Simulation summary

- tetragonal BiCuSeO in P4/nmm, tetragonal: DFT (LDA) lattice constant a 3.854 Å, lattice constant c 8.811 Å, density 9.328 g/cm³, mean distance to the nearest neighbour 2.378 Å, shortest distance between two atoms 2.298 Å [experiment: a = 3.921, c = 8.913 Å (298 K), density = 8.9 g/cm³ (298 K, theoretical density from cell)]
- C11b moly disilicide(100) surface, 4.8 Å thick: DFT (LDA) calculated band gap 0.00 eV
- tongbaite (trichromium dicarbide): DFT-PBE density of states within about 0.4 eV of the Fermi level 0.712 states/eV per atom
- orthorhombic TiNbSi₄(110) surface in F222, orthorhombic, 8.3 Å thick: DFT-PBEsol surface energy 2.66 J/m²
- orthorhombic Al₅P₂As₂Sb(010) surface in Imm2, orthorhombic, 6.0 Å thick: DFT-HSE06 calculated smallest direct gap 0.874 eV
- monoclinic Sn₄Ge₃ in C2/m, monoclinic: DFT-PBE lattice constant a 13.47 Å, lattice constant b 4.366 Å, lattice constant c 6.737 Å, density 6.453 g/cm³, mean distance to the nearest neighbour 2.919 Å, β of the conventional cell 115.8 °
- Nb2Mo2SSe7 in P3m1: LAK density of states within about 0.4 eV of the Fermi level 0.360 states/eV per atom
- monoclinic GaAl₃As₂SbP in Pm, monoclinic, magnesium atom occupying a gallium lattice site, substituted fraction x = 1/4: DFT-PBE (remark: doubtful) substitution energy 0.35 eV
- rocksalt silver(I) chloride(001) surface in Fm-3m, cubic, 16.8 Å thick: DFT (LDA) (remark: doubtful: it includes the strain energy of another functional's geometry) surface energy 0.35 J/m²
- orthorhombic Mn₂Co₂Al₃In in Fmmm, orthorhombic: DFT-PBE mean distance from In to its 8 nearest neighbours 2.580 Å
- rhombohedral MnSnO₃ (manganese metastannate) in R3c, rhombohedral: LDA+U (remark: not the ground state) density of states within about 0.4 eV of the Fermi level 0.030 states/eV per atom, spin polarisation near the Fermi level 71.03 %, largest spin moment on one atom 4.484 μB
- rutile GeO2 in P42/mnm, (001) surface, 7.2 Å film: PBE0@PBE calculated band gap 3.06 eV [experiment: bulk GeO2 (rutile, P42/mnm): band gap = 4.68 eV]
- rock-salt ZnO in Fm-3m: DFT-PBEsol volume 9.7 Å³ per atom [experiment: ZnO (P63mc): volume = 11.90 Å³/atom (298 K, diffraction)]
- rhombohedral Sn₄Se₇S in R3m, rhombohedral: GLLB-SC mean electron effective mass 0.36 electron masses
- tetragonal TaNbC₂(110) surface in P4/mmm, tetragonal, 8.9 Å thick: DFT-PBE (remark: doubtful: it includes the strain energy of another functional's geometry) surface energy 1.44 J/m²
- rhombohedral Mg₃ZnO₄(11-20) surface in R-3m, rhombohedral, 7.6 Å thick: DFT-PBE surface energy 1.95 J/m²
- rhombohedral Al₅As₄Sb(11-20) surface in R3m, rhombohedral, 4.1 Å thick: DFT-HSE06 calculated smallest direct gap 2.582 eV
- tetragonal BaAgNiP₂(100) surface in I-4m2, tetragonal, 6.2 Å thick: MACE-MPA-0 (machine-learned potential) surface energy 0.44 J/m²
- rhombohedral SnSb₂Te₄ in R-3m, rhombohedral, isolated sheet, 2 monolayers: rev-vdW-DF2 mean distance to the nearest neighbour 3.071 Å, height between the outermost atoms 25.08 Å, mean spacing of the layers 13.96 Å
- monoclinic Ga₄N₃Cl₃ in Cm, monoclinic: PBE+D3(BJ) lattice constant b 3.284 Å, lattice constant c 8.388 Å, density 3.701 g/cm³, mean distance to the nearest neighbour 1.971 Å, β of the conventional cell 120.1 °
- Fe, (110) film, about 11 Å thick, with Rh for the outermost Fe: DFT-PBEsol (remark: doubtful) density of states within about 0.2 eV of the Fermi level 1.493 states/eV per atom, spin polarisation near the Fermi level 1.30 %, largest spin moment on one atom 1.612 μB
- tetragonal HfZr₂N₃ in I4/mmm, tetragonal, neutral hydrogen in an interstitial position, 30 atoms per supercell: rev-vdW-DF2 density of states within about 0.4 eV of the Fermi level 0.300 states/eV per atom
- hexagonal perovskite rubidium nickel trichloride, neutral rubidium vacancy defect, 30 atoms per supercell: DFT-PBE net spin moment of the cell 11 μB, largest spin moment on one atom 1.329 μB
- trigonal Mo₂S₃Te in P3m1, trigonal, neutral lithium in an interstitial position, 36-atom supercell, referenced to the pure elements: rev-vdW-DF2 formation energy -0.27 eV
- orthorhombic Sn₂SiGeO₈ in Immm, orthorhombic: DFT-PBE density 6.040 g/cm³, mean distance to the nearest neighbour 1.881 Å, lattice constant a 6.068 Å, lattice constant b 6.433 Å, lattice constant c 6.566 Å, mean distance from Si to its 6 nearest neighbours 1.847 Å
- hexagonal MgIn₂TiN₄(11-20) surface in P-6m2, hexagonal, 5.3 Å thick: PET-OMat-S (machine-learned potential) surface energy 1.37 J/m²
- orthorhombic Ge₂PBr in Pmn2₁, orthorhombic, isolated sheet, 2 monolayers: rev-vdW-DF2 calculated band gap 1.17 eV
- monoclinic GeSi₂N₄ in Cc, monoclinic, vanadium atom occupying a silicon lattice site (site 1 of 2), substituted fraction x = 1/8: DFT (LDA) (remark: doubtful: it includes the strain energy of another functional's geometry) substitution energy 2.02 eV
- trigonal Sn₂S₂SeTe in P3m1, trigonal, neutral hydrogen in an interstitial position, 36-atom supercell, referenced to the pure elements: r²SCAN+rVV10 formation energy 0.40 eV
- monoclinic Cu₃Al₄(100) surface in C2/m, monoclinic, 4.4 Å thick: PBE+D3 density of states within about 0.2 eV of the Fermi level 0.356 states/eV per atom
- orthorhombic Mg₆SiSn₂ in Immm, orthorhombic: HSEsol (remark: doubtful: the step to a band edge, which was taken from another method's bands, may not hold here) calculated band gap 0.40 eV
- trigonal GaAlN₂ in P3m1, trigonal, oxygen atom occupying a nitrogen lattice site (next to 4 Al), O doping level: 25%: DFT-HSE06 (remark: doubtful) net spin moment of the cell 0.080 μB, largest spin moment on one atom 0.010 μB